DFT results

r2SCAN meta-GGA run on LiZnCdGaSe4 (space group I-4), +1.5% biaxial strain in the (110) plane finished: computed smallest valence-to-conduction band gap at the same k-point = 1.928 eV
DFT (PBEsol) run on LaMn7O12 (space group Im-3), at 6 GPa finished: total magnetic moment per atom = 1.30 μB per atom [experiment: LaMn7O12 (C2/m): net moment = 0.2 μB/atom (a remanent moment, at a low temperature, by magnetisation measurements, on a polycrystal)]
r2SCAN-L run on Bi3S3Te2 (space group I4/mmm) finished: average DOS within approximately ±0.4 eV of the Fermi level = 0.498 states/eV per atom
HSE06 hybrid DFT run on Na₂Li₄UO₆ (space group P3̄m1, trigonal) finished: computed VBM–CBM gap = 3.95 eV
HSE06 hybrid DFT run on GaAl₄N₅ (space group I4̄, tetragonal) finished: computed smallest valence-to-conduction band gap at the same k-point = 4.962 eV
DFT (PBEsol) run on Y₃MnO (space group P4/mbm, tetragonal) finished: average DOS within approximately ±0.2 eV of the Fermi level = 0.941 states/eV per atom, spin polarization near the Fermi level = -23.45 %, G_Hill = 45.41 GPa, Young's modulus (Voigt–Reuss–Hill average) = 113.9 GPa, second-order elastic constant C11 = 144.6 GPa, second-order elastic constant C12 = 42.16 GPa
TM run on SrTl₂P₂ (space group P6₃/mmc, hexagonal) finished: volume per atom = 27.3 Å³/atom
DD-RSH-CAM run on C₁₇H₂₂B₁₀ (space group P1̄, triclinic) finished: computed smallest valence-to-conduction band gap at the same k-point = 3.883 eV
r2SCAN meta-GGA run on LaAg₂AlPb (space group I4mm, tetragonal), I4mm order with 50% unlike pairs (remark: doubtful) finished: configurational energy (P4/mmm ordering taken as zero) = -20.12 meV per atom
DFT (PBEsol) run on Rh₃NiGa₂ (space group P3̄m1, trigonal), -2% uniaxial strain along [1-100] finished: volume per atom = 12.9 Å³/atom
r2SCAN meta-GGA run on Am₂O₂BrCl (space group P4mm, tetragonal), +1% biaxial strain in the (100) plane finished: maximum atom-resolved spin moment = 6.020 Bohr magnetons
r2SCAN meta-GGA run on TiCr₂Ag₉ (space group P4/mmm, tetragonal) finished: second-order elastic constant C13 = 91.93 GPa, second-order elastic constant C33 = 113.4 GPa, second-order elastic constant C44 = 42.21 GPa, maximum atom-resolved spin moment = 4.174 Bohr magnetons, Hill-averaged Poisson ratio = 0.388, polycrystalline longitudinal elastic wave velocity v_l = 3.823 km s⁻¹
OFR2 run on CuAl2-type In₂Cu finished: average DOS within approximately ±0.4 eV of the Fermi level = 0.373 states/eV per atom
DFT-LDA run on fcc tantalum finished: average DOS within approximately ±0.2 eV of the Fermi level = 1.255 states/eV per atom, mean magnitude of the group velocity on the Fermi surface = 5.579 10⁵ m/s
DFT-LDA run on CsRb₃Cu₂Sn₂ (space group Pm, monoclinic) finished: average DOS within approximately ±0.2 eV of the Fermi level = 0.710 states/eV per atom
HSE06 hybrid DFT run on Ba₂LaSbO₆ (space group P4/mmm, tetragonal), on the lattice of Ba2TlSbO6 finished: computed VBM–CBM gap = 0.00 eV
MVS run on Au2CdSiS3Se (space group Cm) finished: conduction-band effective mass = 0.43 mₑ
DFT (PBEsol) run on MgZn2O3 (space group P3m1), +2.4% uniaxial strain along [11-20] (remark: doubtful) finished: low-frequency dielectric constant = 8.7
DFT (PBEsol) run on cubic Ba₂BiTaO₆ finished: conduction-band effective mass = 0.71 mₑ
r2SCAN+D3(BJ) run on C₇H₈Se (space group P2₁, monoclinic) finished: directionally averaged hole effective mass (harmonic mean) = 3.061 mₑ
DFT (PBEsol) run on CuPt-ordered In₂AsSb (space group R3m, rhombohedral) finished: average DOS within approximately ±0.2 eV of the Fermi level = 0.041 states/eV per atom
r2SCAN meta-GGA run on Ge₃Si₃N₈ (space group R3, rhombohedral), -1.5% uniaxial strain along [0001] finished: volume per atom = 10.3 Å³/atom
HSE06+D3 run on CHN5O3 (space group Cc) finished: a-axis lattice constant = 8.020 angstrom, cell parameter along the c axis = 6.315 angstrom, density ρ = 1.917 g/cm^3, average nearest-neighbour interatomic distance = 1.221 angstrom, conventional unit cell angle β = 100.2 deg [experiment: a = 7.995, b = 9.14, c = 6.227 Å (single crystal, 173 K, single-crystal X-ray diffraction, on the paper's own axes)]
mBEEF run on C8H12S4 (space group P-1) (remark: doubtful) finished: directionally averaged hole effective mass (harmonic mean) = 2.586 mₑ